{"compound": "silica", "space_group": "P6_322, No. 182", "system": "-2.4% strain applied along the [0001] axis", "experiment": "unstrained SiO2 (P3221): volume = 12.57 Å³/atom (diffraction)", "method": "hybrid DFT (HSE06)", "atomic volume [A^3/atom]": 15.9}
{"compound": "C7H3F2N", "space_group": "P2_1/m, No. 11", "system": "P = 3 GPa", "experiment": "C7H3F2N (P21/m) at ambient pressure: volume = 11.80 Å³/atom (172 K, diffraction)", "method": "rVV10", "atomic volume [A^3/atom]": 9.8}
{"compound": "C12H18P2O5", "space_group": "P1, No. 1", "system": "P = 1.5 GPa", "method": "rVV10", "atomic volume [A^3/atom]": 8.5}
{"compound": "B4P2BiSb", "space_group": "P3m1", "method": "DFT-PBEsol", "atomic volume [A^3/atom]": 15.1}
{"compound": "BeAg2SnSe4", "space_group": "I-42m, No. 121", "system": "(001) in-plane biaxial strain of -1%", "method": "DFT (r2SCAN)", "atomic volume [A^3/atom]": 24.2}
{"compound": "zinc nitride fluoride", "space_group": "I4_1/amd, No. 141", "method": "DFT-PBEsol", "atomic volume [A^3/atom]": 11.1}
{"compound": "rock-salt InAs", "space_group": "Fm-3m", "experiment": "InAs (F-43m): volume = 27.79 Å³/atom (diffraction)", "method": "DFT (LDA)", "atomic volume [A^3/atom]": 22.1}
{"compound": "C20H16Br2", "space_group": "P-1, No. 2", "system": "(001) in-plane biaxial strain of -1.6%", "experiment": "unstrained C20H16Br2 (P-1): volume = 10.60 Å³/atom (133 K, diffraction)", "method": "r²SCAN+D3(BJ)", "atomic volume [A^3/atom]": 10.0}
{"compound": "Cs3SF", "space_group": "Pm-3m, No. 221", "method": "MS2", "atomic volume [A^3/atom]": 36.0}
{"compound": "ScTi2NbO7", "space_group": "Cmcm, No. 63", "method": "DFT-PBEsol", "atomic volume [A^3/atom]": 10.2}
{"compound": "NbRu5CoAl5", "space_group": "I-4m2, No. 119", "system": "P = 9 GPa", "method": "hybrid DFT (HSE06)", "atomic volume [A^3/atom]": 12.8}
{"compound": "AuCu2AsSe4", "space_group": "P-42m, No. 111", "method": "MS-B86bl", "atomic volume [A^3/atom]": 20.6}